Within hybrid DFT (HSE06), Fe2Sb2O7 (#12) (remark: not the ground state) is found to have a largest spin moment on one atom of 3.704 μB.
Within HISS, Ba2LaRuO6 (#148) ((0001) plane strained biaxially by -0.75%) (remark: not the ground state) is found to have a largest spin moment on one atom of 1.971 μB, an energy relative to the unstrained cell of 1.069 meV/atom and a mean in-plane stress, positive in tension of -1.471 GPa. In the lab, unstrained Ba2LaRuO6 (P-1) shows an ordered moment of 1.96 μB (powder, for Ru, neutron diffraction).
Within SCAN+rVV10, NiWO4 (nickel tungstate) (#13) ((010) plane strained biaxially by -0.75%) (remark: not the ground state) is found to have a largest spin moment on one atom of 1.686 μB. In the lab, unstrained NiWO4 (P2/c) shows an ordered moment of 2.25 μB (single crystal, for Ni, single-crystal neutron diffraction).
Within rSCAN, ordered CuSn0.5Ge0.5O3 (#25) (remark: not the ground state) is found to have a largest spin moment on one atom of 0.675 μB.
Rb2MnSnS4 (#121) was studied in AM05, where its largest spin moment on one atom equals 4.256 μB.
Within PBEsol+SOC, ZrVBr6 (#162) (at a pressure of 3 GPa) is found to have a largest spin moment on one atom of 2.313 μB and a largest orbital moment on one atom, in size of 0.003 μB.
Within DFT-PBEsol, spinel nickel germanate ((001) plane strained biaxially by +1%) is found to have a largest spin moment on one atom of 1.562 μB, an energy relative to the unstrained cell of 1.771 meV/atom and a mean in-plane stress, positive in tension of 2.840 GPa. In the lab, unstrained Ni2GeO4 (cubic, Fd-3m) shows an ordered moment of 2.2 μB (for Ni, 4.2 K).
CoCrO3 (#148) was studied in DFT (r2SCAN), where its largest spin moment on one atom equals 2.762 μB.
K2YCoO4 (#6) was studied in LC-ωPBE, where its largest spin moment on one atom equals 1.833 μB.
Within SCAN, MnPtO3 (#148) is found to have a largest spin moment on one atom of 4.421 μB.
AgMn2GaTe4 (#121) (at the lattice parameters of AgMn2InTe4) was studied in DFT-PBEsol, where its largest spin moment on one atom equals 4.175 μB.
MnBeGeSiAs4 (#82) was studied in HSE03, where its largest spin moment on one atom equals 4.418 μB.
Within r2SCAN+D3(BJ), MgVI4 (R-3m) (+2.4% uniaxial strain along [11-20]) is found to have a largest spin moment on one atom of 2.824 μB, an energy relative to the unstrained cell of 2.894 meV/atom and a uniaxial stress, positive in tension of 1.141 GPa.
Within HISS, VS2 (vanadium disulfide) (#166) is found to have a largest spin moment on one atom of 1.211 μB.
Within LAK, rhombohedral lanthanum ferrite (#167) is found to have a largest spin moment on one atom of 4.198 μB. In the lab, LaFeO3 (orthorhombic perovskite, Pnma) shows an ordered moment of 4.6 μB (for Fe).
CuSiSO2 (#26) (at a pressure of 1 GPa) was studied in HSE06+D3(BJ), where its largest spin moment on one atom equals 0.560 μB.
Within DFT-PBEsol, GdVO4 (gadolinium vanadate) (#141) is found to have a largest spin moment on one atom of 6.876 μB.
NaFeO3 (#167) was studied in DFT (LDA) (remark: not the ground state), where its largest spin moment on one atom equals 1.937 μB.
Within HSEsol, TiWS2Te2 (#187) (-2% [11-20] uniaxial strain) is found to have a largest spin moment on one atom of 0.093 μB.
Within PBEsol+U, GdTaO4 (P2/c) (+3% shear strain between [010] and [100]) is found to have a largest spin moment on one atom of 6.847 μB.
Within SCAN, RbRuF6 (rubidium hexafluororuthenate(V)) (#166) is found to have a largest spin moment on one atom of 2.182 μB.
Within AM05, Ba2RuInO6 (#225) (+1.5% biaxial strain parallel to (111), zero out-of-plane strain) (remark: not the ground state) is found to have a largest spin moment on one atom of 1.823 μB.
Ba2V3O9 (#4) (+2.25% axial strain along [001] at fixed cross-section) was studied in r2SCAN+D3(BJ)-ATM, where its largest spin moment on one atom equals 0.770 μB, its energy relative to the unstrained cell equals 2.689 meV/atom and its uniaxial stress, positive in tension equals 2.565 GPa.
Mn2HfGeN4 (Cm) was studied in hybrid DFT (HSE06) (remark: not the ground state), where its largest spin moment on one atom equals 4.186 μB.